Au3TaS4 in P-43m by PBEsol => formation energy -0.36 eV per atom
NaLi2AsBr6 in R-3 by PBEsol+D3(BJ) => formation energy -1.42 eV per atom
Ti2Al in Cmcm by PBEsol => formation energy -0.31 eV per atom
Zr2GeC in R-3m by PET-MAD-S 1.6 (machine-learned potential) => formation energy -0.92 eV per atom
TiTaRuAl5 in P4/mmm by HSE06 (remark: doubtful: it includes the strain energy of another functional's geometry) => formation energy -0.35 eV per atom
Cs2SrMgBi2 in P-4m2 by MACE-MPA-0 (machine-learned potential) => formation energy -0.57 eV per atom
Ag2CuSiTe4 in I-42m by MACE-MPA-0 (machine-learned potential) => formation energy -0.10 eV per atom
LaYIn2S6 in Pmn21 by PET-OMat-S (machine-learned potential) => formation energy -1.32 eV per atom
PoSe2 in C2/m by LDA (remark: doubtful: it relaxed to a cell whose proportions differ from the given one's by over 8%) => formation energy -0.05 eV per atom
Na2Fe2OS2 in I4/mmm by LDA (remark: doubtful: it includes the strain energy of another functional's geometry) => formation energy -0.86 eV per atom
TaNb2N3 in P-62c by r²SCAN => formation energy -1.35 eV per atom
YZr2Ni in P4mm by r²SCAN => formation energy -0.15 eV per atom
SrZn3O4 in Pm-3m by OFR2 => formation energy -1.48 eV per atom
InAl3AsBi3 in R3m by rMS-RPBEl (remark: doubtful: it includes the strain energy of another functional's geometry) => formation energy -0.01 eV per atom
dititanium nitride in P-3m1 by RPA@r²SCAN => formation energy -1.29 eV per atom [lab value: Ti2N (P42/mnm): formation enthalpy = -1.373 eV/atom (handbook value quoted as experimental)]
HfAgCu in P4/nmm by HSE06 => formation energy -0.01 eV per atom
LiSr2AsO in P4/mmm by LDA => formation energy -1.82 eV per atom
Ag2BiGaSe4 in I-4 by r²SCAN => formation energy -0.35 eV per atom
HfNi6Sn in P4/mmm by PBEsol => formation energy -0.38 eV per atom
IrAgIn2 in Pmmm by PET-MAD-S 1.6 (machine-learned potential) (remark: doubtful: it relaxed to a cell whose proportions differ from the given one's by over 8%) => formation energy -0.07 eV per atom
BAl4Sb5 in Cm by OFR2 => formation energy -0.04 eV per atom
phosphorus(III) chloride in P6_3 by rVV10 => formation energy -0.84 eV per atom
LaCuZn2Al in Imm2 by AM05 (remark: doubtful: it includes the strain energy of another functional's geometry) => formation energy -0.28 eV per atom
Ti6CuSn2 in P-62m by BEEF-vdW => formation energy -0.17 eV per atom